First-principles data

ZrTiO4 (I41md) | revTPSS | mean electron effective mass 1.19 m_e
Rh5GaAs (P4/mmm) | DFT (PBEsol) | reflectance at 589 nm 63.93 % | refractive index at 589 nm 2.741 | extinction coefficient at 193 nm 1.694
rhombohedral LaYSbAs (R3m, no. 160) | PET-OMAD-S (machine-learned potential) | formation energy -1.30 eV/atom
rhombohedral LuSc$_{3}$O$_{6}$ (R$\bar{3}$, no. 148) | MACE-MPA-0 (machine-learned potential) | shear modulus (Hill average) 76.75 GPa | Young's modulus (Hill average) 194.1 GPa | elastic constant C11 305.5 GPa | elastic constant C12 114.4 GPa | elastic constant C13 62.06 GPa | elastic constant C33 194.2 GPa
Ni2CuIn (P4/mmm) | TPSS | density of states within about 0.2 eV of the Fermi level 0.342 states/eV per atom
tetragonal K$_{2}$FeF$_{5}$ (P4/mmm, no. 123) | HSE06 hybrid DFT | formation energy -2.83 eV/atom
monoclinic La$_{2}$Bi$_{4}$O$_{9}$ (C2, no. 5) | r2SCAN meta-GGA | mean electron effective mass 1.45 m_e
orthorhombic CaLa$_{3}$Se$_{4}$ (Cmmm, no. 65) | HSE06 hybrid DFT | formation energy -2.17 eV/atom
Ga2Te5 (Cmc21), +0.8% uniaxial strain along [100] | r2SCAN+D3(BJ) | volume 32.4 Å³/atom
trigonal IrCo$_{4}$Ag (P3m1, no. 156) | DFT (PBEsol) | transverse speed of sound in a polycrystal 2.757 km/s | elastic Debye temperature 398.3 K
BaSr2MgBi2O (I4mm) | MACE-MPA-0 (machine-learned potential) | volume 33.9 Å³/atom
rhombohedral La$_{2}$Sb$_{2}$Te$_{3}$ (R$\bar{3}$m, no. 166) | r2SCAN+rVV10 (remark: doubtful) | volume 32.7 Å³/atom
tetragonal Hg$_{2}$ZnSTe$_{2}$ (I$\bar{4}$m2, no. 119) | optPBE-vdW (remark: without LO-TO splitting) | highest zone-center phonon frequency 207 cm-1
tetragonal YGe$_{2}$ (I4$_{1}$/amd, no. 141), (001)-plane biaxial strain: +2% | DFT-LDA | volume 20.9 Å³/atom
trigonal BaCrPO$_{6}$ (P312, no. 149) | SCAN | hole mass (harmonic mean over directions) 1.640 m_e | largest spin moment on one atom 1.142 μB
Mg2GeO4 (C2/m) | r2SCAN meta-GGA | volume 9.8 Å³/atom; vs observed: Mg2GeO4 (Fd-3m): volume = 10.01 Å³/atom (diffraction)